Computed values

PBEsol gives WSnS4 (space group Cmmm) (pressurized to 3 GPa) a unit cell dimension a of 7.877 Å, a length of lattice vector b of 7.974 Å, a lattice parameter c of 3.866 Å, a crystal density of 5.892 g/cm^3, an average nearest-neighbor distance of 2.383 Å and an average W-site bond length (6 nearest neighbors) of 2.372 Å. PBE gives Ti4FeBSi (space group Cmc21) a unit cell dimension a of 11.82 Å, a length of lattice vector b of 8.105 Å and a lattice parameter c of 7.878 Å. PBEsol predicts that a sheet of CoO2 has a unit cell dimension a of 2.788 Å, an average nearest-neighbor distance of 1.861 Å, an out-of-plane distance between the outermost atoms of 1.868 Å, a smallest first-neighbour distance of oxygen of 1.861 Å and a largest O–ligand distance in the first coordination shell of 1.861 Å. When In2Ge2O7 (C2/m) is measured, a = 6.647, b = 8.773, c = 4.918 Å (300 K, X-ray diffraction, on the paper's own axes). PBE gives thortveitite-type In2Ge2O7 (space group C2/m) a unit cell dimension a of 6.756 Å, a length of lattice vector b of 8.949 Å, a lattice parameter c of 5.005 Å, a crystal density of 5.476 g/cm^3, an average nearest-neighbor distance of 1.837 Å and a β (conventional cell) of 102.6 deg. PBEsol predicts that LiCu3Al4O8 (space group C2) (-0.5% (010) biaxial strain) has a unit cell dimension a of 7.412 Å, a length of lattice vector b of 7.608 Å, a lattice parameter c of 6.362 Å, a crystal density of 4.013 g/cm^3, an average nearest-neighbor distance of 1.802 Å and a smallest first-neighbour distance of copper of 1.896 Å. PBEsol predicts that InAl2As3 (space group P3m1) (+1.6% uniaxial strain along [0001]) has a unit cell dimension a of 4.097 Å, a lattice parameter c of 10.24 Å, a crystal density of 4.389 g/cm^3, an average nearest-neighbor distance of 2.497 Å, a smallest first-neighbour distance of indium of 2.582 Å and a largest In–ligand distance in the first coordination shell of 2.652 Å. PBE predicts that Ti2IrNiSi2 (space group P2_1/m) (under uniaxial strain of +0.75% in the [001] direction) has a unit cell dimension a of 6.222 Å, a length of lattice vector b of 3.744 Å, a lattice parameter c of 7.216 Å, a crystal density of 7.958 g/cm^3, an average nearest-neighbor distance of 2.437 Å and a smallest first-neighbour distance of silicon of 2.308 Å. PBE gives ordered Sn0.25Si0.25Ge0.5 (space group R3m) (+3% (0001) biaxial strain) a unit cell dimension a of 4.298 Å, a lattice parameter c of 20.30 Å, a crystal density of 4.480 g/cm^3, an average nearest-neighbor distance of 2.519 Å, a smallest first-neighbour distance of germanium of 2.420 Å and a largest Ge–ligand distance in the first coordination shell of 2.694 Å. PBEsol predicts that CoAgCu (space group Imm2) (pressurized to 6 GPa) has a unit cell dimension a of 2.600 Å, a length of lattice vector b of 3.551 Å, a lattice parameter c of 8.098 Å, a crystal density of 10.23 g/cm^3, an average nearest-neighbor distance of 2.535 Å and a smallest first-neighbour distance of copper of 2.502 Å. PBE gives PtNi3Ge2Si2 (space group Pm) (pressurized to 3 GPa) a unit cell dimension a of 5.358 Å, a length of lattice vector b of 3.476 Å, a lattice parameter c of 5.815 Å, a crystal density of 8.780 g/cm^3, an average nearest-neighbor distance of 2.342 Å and a smallest first-neighbour distance of platinum of 2.365 Å. PBE gives a sheet of In4TeS3 a unit cell dimension a of 5.942 Å, a length of lattice vector b of 8.117 Å, an average nearest-neighbor distance of 2.598 Å, an out-of-plane distance between the outermost atoms of 3.534 Å, a smallest first-neighbour distance of sulfur of 2.546 Å and a largest S–ligand distance in the first coordination shell of 2.603 Å. PBE+U predicts that Cs3FeCo2F9 (space group P63/mmc) has a unit cell dimension a of 6.235 Å and a lattice parameter c of 14.85 Å. PBE predicts that PdPtCo2O4 (space group P2/m) (+1.5% biaxial strain in the (010) plane) has a unit cell dimension a of 5.032 Å, a length of lattice vector b of 2.819 Å, a lattice parameter c of 6.278 Å, a crystal density of 9.356 g/cm^3, an average nearest-neighbor distance of 1.948 Å and a smallest first-neighbour distance of palladium of 2.050 Å. Experiment gives NaV2O5 (α', Pmn21) a density of 3.42 g/cm³ (directly measured density). r2SCAN gives NaV2O5 (space group Cmcm) a unit cell dimension a of 3.613 Å, a length of lattice vector b of 10.99 Å, a lattice parameter c of 11.27 Å, a crystal density of 3.039 g/cm^3, an average nearest-neighbor distance of 1.798 Å and a minimum pair distance r_min around V sites of 1.606 Å. Experimentally, unstrained SiO2 (quartz, P3121) has a = 4.913, c = 5.405 Å (298 K). Experimentally, unstrained SiO2 (β-quartz (low-temperature, trigonal), P3121) has a density of 2.65 g/cm³ (298 K). PBE predicts that alpha-quartz SiO2 (space group P3_121) (-0.75% (0001) biaxial strain) has a unit cell dimension a of 4.985 Å, a lattice parameter c of 5.528 Å, a crystal density of 2.516 g/cm^3, an average nearest-neighbor distance of 1.636 Å, a smallest first-neighbour distance of oxygen of 1.636 Å and a largest O–ligand distance in the first coordination shell of 1.639 Å. PBEsol predicts that a sheet of GeS (+0.8% uniaxial strain in its plane, at right angles to a shortest lattice vector) has a unit cell dimension a of 3.729 Å, an average nearest-neighbor distance of 2.377 Å, an out-of-plane distance between the outermost atoms of 2.418 Å, a smallest first-neighbour distance of germanium of 2.377 Å, a largest Ge–ligand distance in the first coordination shell of 2.503 Å and a transverse in-plane strain ε_trans of -0.406 %. PBE predicts that ordered W0.5Mo0.5 (space group Cmmm) (+0.75% (010) biaxial strain) has a unit cell dimension a of 3.191 Å, a length of lattice vector b of 4.457 Å, a lattice parameter c of 4.520 Å, a crystal density of 14.46 g/cm^3, an average nearest-neighbor distance of 2.741 Å and a smallest first-neighbour distance of tungsten of 2.741 Å. When unstrained Cu2WS4 (P-42m) is measured, a = 5.415, c = 5.255 Å (powder XRD). PBE+D3(BJ) gives P-Cu2WS4 (+1.5% (001) biaxial strain) a unit cell dimension a of 5.460 Å, a lattice parameter c of 5.020 Å, a crystal density of 4.873 g/cm^3, an average nearest-neighbor distance of 2.265 Å, a smallest first-neighbour distance of tungsten of 2.244 Å and a largest W–ligand distance in the first coordination shell of 2.244 Å. PBE+U gives EuAu4Sn2 (space group I4/mcm) a unit cell dimension a of 8.745 Å and a lattice parameter c of 8.684 Å. PBE gives Tl3AsSe2S (space group Cm) (under uniaxial strain of -1.6% in the [001] direction) a unit cell dimension a of 7.846 Å, a length of lattice vector b of 10.07 Å, a lattice parameter c of 6.269 Å, a crystal density of 6.732 g/cm^3, an average nearest-neighbor distance of 2.646 Å and a smallest first-neighbour distance of thallium of 3.035 Å. PBE predicts that Rb3K3Au2O2 (space group P-4m2) has a unit cell dimension a of 5.480 Å, a lattice parameter c of 10.93 Å, a crystal density of 4.044 g/cm^3 and an average nearest-neighbor distance of 2.940 Å. Experiment gives unstrained WO3 (monoclinic, P21/c) a density of 7.2 g/cm³. r2SCAN gives WO3 (space group P-42_1m) (under uniaxial strain of +0.5% in the [110] direction) a unit cell dimension a of 7.577 Å, a lattice parameter c of 3.891 Å, a crystal density of 6.893 g/cm^3, an average nearest-neighbor distance of 1.783 Å, a smallest first-neighbour distance of tungsten of 1.762 Å and a largest W–ligand distance in the first coordination shell of 2.141 Å. LDA predicts that VSbO5 (space group Amm2) (remark: doubtful) has a unit cell dimension a of 3.635 Å and a smallest first-neighbour distance of antimony of 1.857 Å. PBE+D3(BJ) predicts that S (space group P3_121) (remark: doubtful) has a unit cell dimension a of 4.269 Å.